Calculated properties

Crystal, Symmetry, Case, Method, Result, observed
triclinic ordered GeSe0.25S0.75, "P-1, no. 2", -, r2SCAN+rVV10, density ρ 4.44 g/cm³; formation energy with respect to competing phases 27 meV atom⁻¹; atomization energy per atom 3.78 eV/atom, -
tetragonal ordered In0.75Al0.25P, "I-42m, no. 121", -, DFT-r2SCAN, bulk modulus 74 GPa, -
monoclinic Zr2Se2S, "C2/m, no. 12", -, DFT-r2SCAN, density ρ 5.56 g/cm³; formation energy with respect to competing phases 20 meV atom⁻¹; atomization energy per atom 5.55 eV/atom; density of states at the Fermi energy 0.50 per eV per atom, -
orthorhombic Sc3Ni4Si4, "Immm, no. 71", -, DFT-r2SCAN, density ρ 5.16 g/cm³; formation energy with respect to competing phases -1 meV atom⁻¹; atomization energy per atom 5.34 eV/atom; density of states at the Fermi energy 0.42 per eV per atom, -
monoclinic CaWN3, "C2/m, no. 12", -, DFT-r2SCAN, energy separation to the next conduction band at the CBM 2.02 eV; minimum energy spacing between the highest and second-highest valence bands near the band edge 0.84 eV; effective hole mass m_h* along the direction of smallest mass 0.47 m_0; maximum eigenvalue of the hole effective-mass tensor 5.00 m_0; magnitude of the exchange splitting of the valence band edge 0.00 eV; energy separation between the highest and second-highest valence bands at the VBM k-point 1.02 eV, -
AgCuIn2Te2Se2, C2, (20-1) surface, r2SCAN+rVV10, surface formation energy 0.43 J/m², -
rhombohedral CdGaSbTe, "R3m, no. 160", "temperature: 300, grain: 20", Boltzmann equation in r2SCAN, "κ_l,avg (300 K, phonon BTE, r2SCAN) 7.57 W m-1 K-1; lowest directional κ_L at 300 K (r2SCAN, phonon BTE) 6.42 W m-1 K-1; highest-to-lowest directional ratio of lattice thermal conductivity κ_l at 300 K obtained by solving the BTE with r2SCAN force constants 1.27; ⟨Γ/ω⟩ (phonon BTE, r2SCAN, 300 K) 1.10 %; off-diagonal fraction κ_OD/κ_L at 300 K (BTE, r2SCAN) 0.50 %; mean phonon thermal conductivity κ_ph at 300 K and 20 nm grain size calculated with the r2SCAN functional 2.13 W m-1 K-1", -
cubic ordered AlSb0.125As0.875, "F-43m, no. 216", -, r2SCANh, static k value 10.1, -
orthorhombic Ti2Ge3, "Cmce, no. 64", -, DFT-r2SCAN, volume per atom 16.8 Å³ per atom, -
monoclinic NaAsTe2, "C2, no. 5", (100) face, r2SCAN+rVV10, surface formation energy 0.22 J/m², -
monoclinic BaBiO3, "C2/m, no. 12", -, DFT-r2SCAN, volume per atom 16.6 Å³ per atom, volume 16.42 Å³/atom (diffraction)
orthorhombic SrZnO2, "Pnma, no. 62", "gap: HSE06, wavelength: 2000, pitch: 899, height: 1600", "r2SCAN with the gap of HSE06, with independent particles", film n at 2000 nm 1.90; k_film(2000 nm) 0.00, -
monoclinic GeSb3Te6, "P2_1/m, no. 11", (20-5) face, r2SCAN+rVV10, surface formation energy 0.21 J/m², -
Mg2SiO4, P-3m1, (21-30) surface, DFT-r2SCAN, surface formation energy 1.74 J/m², -
cubic La2Rh3Bi2, "I2_13, no. 199", (211) face, r2SCAN+rVV10, surface formation energy 1.05 J/m², -
Cu, Fm-3m, (100) surface, DFT-PBEsol, work function Φ 4.68 eV, "work function 4.65 eV (fcc, (100) face, UPS)"